Calculated properties

Compound; Symmetry; Case; Theory; Remark; Result; observed
Ta2Mn3Ge; R-3m; Ta-site Nb (NbTa), 1-in-8 replacement; HSE06; -; "average DOS within approximately ±0.4 eV of the Fermi level 0.646 states/eV per atom; DOS spin polarization near E_F 19.14 %; total spin magnetic moment of the cell 45.31 Bohr magnetons; max. atomic spin moment m_s 4.003 Bohr magnetons"; -
HfZr2Rh2NiAl3; Amm2; (010) surface plane, slab thickness = 18.2 Å; HSE06; -; vacuum work function 3.70 eV; -
Ta2Nb; P-3m1; (10-10) surface plane, slab thickness = 12.0 Å; LDA (VWN); doubtful: it includes the strain energy of another functional's geometry; surface energy 3.01 J m⁻²; -
In2MnZr2S6; C2/m; (010) surface, 10.9 Å film; HSE06; not the ground state; surface energy 0.70 J m⁻²; -
TiCuAl5; R3m; Sn substituting for Al (site 4 of 5), 1 in 20; HSEsol; -; average DOS within approximately ±0.4 eV of the Fermi level 0.475 states/eV per atom; -
LaSnO; P4/nmm; (100) surface plane, slab thickness = 10.1 Å; r²SCAN; -; "⟨d_NN⟩ 2.533 Å; z_max − z_min of the slab's atomic positions 8.205 Å; minimum interatomic distance 2.262 Å"; -
CdSnSb2; -; (110)-oriented slab, approximately 14 Å thick, with P on the outermost Sb sites; PBEsol; -; valence band maximum below the vacuum level 4.67 eV; -
Au3Sn3Bi; R-3; -; SevenNet-l3i5 (machine-learned potential); doubtful: it relaxed to a cell whose proportions differ from the given one's by over 8%; lowest q = 0 optical phonon frequency ν_opt (minus sign if imaginary) 21.13 cm-1; -
HfPd8Al2; Immm; (001) surface plane, slab thickness = 12.2 Å; HSE06; doubtful: it includes the strain energy of another functional's geometry; surface energy 1.49 J m⁻²; -
TiNbVSn; F-43m; neutral Nb-on-V antisite, 32-atom cell, from the pure elements; PBEsol; -; ΔE_f 0.06 eV; -
K2IrO4; C2/m; -; r²SCAN; -; "lattice constant a 11.12 Å; lattice parameter b 3.157 Å; c-axis length 6.601 Å"; -
In3Al2N2P3; R3m; (11-20) surface plane, slab thickness = 7.6 Å; optB88-vdW; doubtful: it includes the strain energy of another functional's geometry; surface energy 0.92 J m⁻²; -
Ga7P6Sb; R3m; neutral Sb-on-Ga antisite (site 4 of 7), 42-atom cell, from the pure elements; r2SCAN+SOC; doubtful: it includes the strain energy of another functional's geometry; ΔE_f 3.19 eV; -
Mg2SeTe; I-42d; (110) surface plane, slab thickness = 13.1 Å; HISS; -; calculated E_g 3.74 eV; -
L21 MnFe2Al; -; -; vdW-DF-cx; not the ground state; total magnetic moment per atom 0.51 μB/atom; saturation moment per atom 0.3425 μB (2 K, spontaneous magnetization)
WMo2Ru3; P-6m2; neutral Mo-on-W antisite, 54-atom cell, from the pure elements; PBEsol; -; ΔE_f -0.06 eV; -